MgAl2O4 [P3m1] by r2SCAN → elastic shear modulus 109 GPa, E-modulus 276 GPa, lateral contraction ratio ν 0.27, D_calc 3.58 g/cm³, bulk modulus 199 GPa, AU 0.96; vs experiment: MgAl2O4 (Fd-3m): shear modulus 106 GPa (294 K, impulse excitation of vibration); MgAl2O4 (cubic spinel, Fd-3m): bulk modulus 194 GPa (single crystal, high-pressure single-crystal XRD); MgAl2O4 (spinel): density 3.6 g/cm³ (polycrystal, true density of electrofused product, pores excluded); MgAl2O4 (spinel, Fd-3m): Young's modulus 240 GPa (ceramic, 293 K), Poisson's ratio 0.266
K₂CuHCl₆ [P2₁/c, no. 14] by r2SCAN+rVV10 → K 3p electron count per atom (filled states) 6.0, normalized first moment of the occupied K 3p projected density of states about the VBM -11.43 eV, Cu 3d electron count per atom (filled states) 9.3, normalized first moment of the occupied Cu 3d projected density of states about the VBM -2.67 eV, H 1s electron count per atom (filled states) 0.5, normalized first moment of the occupied H 1s projected density of states about the VBM -4.79 eV
Rb4SnO3 [Cc] by HSE06 → computed energy band gap 2.69 eV
CaIn2SnBr6 [R3] by r2SCAN+rVV10 → Br 4p electron count per atom (filled states) 5.5, normalized first moment of the occupied Br 4p projected density of states about the VBM -2.32 eV
CaSn [Cmcm, no. 63] by r2SCAN → Sn 5s electron count per atom (filled states) 1.6, occupied Sn 5s band centre relative to EF -7.47 eV, Sn 5p electron count per atom (filled states) 3.6, occupied Sn 5p band centre relative to EF -2.26 eV
MnN₂F₂ [C2/m, no. 12] by r2SCAN+rVV10 → valence band edge splitting ΔEv between spin channels 3.87 eV, opposite-spin conduction band edge above the CBM 0.01 eV
Y₅Ir₂Au [I4/mcm, no. 140] by r2SCAN → elastic shear modulus 21.5 GPa, E-modulus 58.9 GPa, lateral contraction ratio ν 0.37, D_calc 8.71 g/cm³, bulk modulus 75.7 GPa, AU 0.22
K₂MnGeBr₆ [R3̄, no. 148] by r2SCAN+U+rVV10 → electron effective mass for density of states calculations 0.96 m_0, effective DOS Nc (T = 300 K) 2.4e+19 per cm³, energy of the next same-spin conduction band above the lowest conduction band 0.40 eV, hole effective mass 1.6 m_0, density-of-states mass md* for holes 2.2 m_0, effective density of states in the valence band at 300 K 8.2e+19 per cm³
CeMgPd5P2 [P4/mmm] by r2SCAN → magnetic moment 0.11 μB/atom
Nd₃RuO₇ [Amm2, no. 38] by r2SCAN shifted to the HSE06 gap → static refractive index n(0) 2.28, high-frequency dielectric constant ε∞ 5.18, index of refraction at 589 nm 2.42, birefringence in the long-wavelength limit 0.037, birefringence at a wavelength of 589 nm 0.041, direct-transition absorption onset at α = 1 × 10⁴ cm⁻¹ 2.67 eV
ScTiIr₂ [P4/mmm, no. 123] by r2SCAN → bare intraband plasma frequency ħω_p 5.39 eV, lowest unscreened intraband plasma energy over electric-field directions 3.83 eV, lowest volume plasmon energy Ep 11.74 eV, αs (opaque sample) 43 %, daylight transmittance of a 10 nm film 26 %, hyperbolic spectral bandwidth Δ(ħω) 0.00 eV
M'-type thulium orthotantalate by HSE06 (remark: 4f levels left out) → computed smallest direct gap 6.12 eV, computed fundamental gap including spin–orbit effects 5.66 eV, computed lowest direct bandgap including spin-orbit interaction 6.02 eV
Ni2CuSb [Fm-3m] by r2SCAN → interband ε2 at 3 eV 11, interband ε2 at 5 eV 9.5
La₂PtSi₃ [Fmmm, no. 69] by r2SCAN → mean La Bader volume 22.0 Å³, mean Pt Bader volume 27.4 Å³, mean Si Bader volume 20.3 Å³
Pd₆Cu₃In [P2₁/m, no. 11] by r2SCAN → bulk resistivity times mean free path along the axis where the product is largest 23.5 ×10⁻¹⁶ Ω m²
TiNb₃(PO₄)₆ [P1, no. 1] by r2SCAN+U → elastic stiffness constant C44 38.8 GPa, elastic stiffness constant C55 36.7 GPa, elastic stiffness constant C66 47.8 GPa, elastic stiffness constant C14 13.8 GPa, elastic stiffness constant C15 4.7 GPa, elastic stiffness constant C16 0.5 GPa